According to HSE06, AuAg₃Te₂ in Ibam, no. 72 has a computed band gap of 0.00 eV. When AuAg3Te2 (cubic petzite, I4132) is measured, the band gap is 0.58 eV (powder, 300 K, UV-Vis-NIR diffuse reflectance). At the r²SCAN level, MoVNbTi in F-43m, no. 216 shows a colour CIELAB (L*) of 78, a colour CIELAB (a*) of -1, a colour CIELAB (b*) of 0.00 and a colour CIELAB (C*) of 1. According to r²SCAN, GaCu₂Mg₃Y₃ in P-62m, no. 189 has an absorption of a small sphere in water (400 to 700 nm) of 21 μm²/μm³ and an absorption of a small sphere in water (700 to 1350 nm) of 5.5 μm²/μm³. At the r²SCAN level, Ag3Au2Ge in Imma shows a states at Fermi level with spin-orbit coupling of 0.29 per eV per atom. According to r²SCAN, ULiNa₂S₄ in P2/m, no. 10 has an electron density of states mass of 7.8 m_e, an effective density of conduction states at 300 K of 5.5e+20 per cm³, a distance to the next conduction band of its spin of 0.01 eV, a hole density of states mass of 29 m_e, an effective density of valence states at 300 K of 3.9e+21 per cm³ and a distance to the next valence band of its spin of 0.30 eV. According to r2SCAN+rVV10, Ca2AsP in P3m1 has a volume of 24.9 Å³/atom. According to r2SCAN+rVV10, BiRhSr in P2₁/c, no. 14 has a plasma frequency of 1.94 eV, a rms Fermi velocity of 3.96 ×10⁵ m/s, a resistivity times mean free path of 54.6 ×10⁻¹⁶ Ω m², a lowest plasma frequency of 1.45 eV, a highest plasma frequency of 2.32 eV and a resistivity times mean free path along best axis of 39.5 ×10⁻¹⁶ Ω m². According to r²SCAN, BiRh₆Y₁₂ in Im-3, no. 204 has an energy of formation of -0.68 eV/atom. At the r²SCAN level, Bi₂Rh₃La₂ in I2₁3, no. 199 shows a states at Fermi level with spin-orbit coupling of 0.45 per eV per atom. At the r²SCAN level, Pd8AlSe2 in C2/m shows a volume of 15.6 Å³/atom. At the r2SCAN+rVV10 shifted to the HSE06 gap level, InBa₃As₃ in Cmce, no. 64 shows a computed onset above band gap of 0.20 eV, an onset of direct absorption at 10 per μm of 1.98 eV, a direct absorption at 589 nm of 12 per μm and an efficiency of an ideal solar cell 0.5 μm thick by direct absorption of 26.3 %. At the r²SCAN level, Zn₂PdY₈ in C2/m, no. 12 shows a mean Bader basin volume (Y) of 22.7 Å³, a mean Bader basin volume (Pd) of 41.8 Å³ and a mean Bader basin volume (Zn) of 37.5 Å³.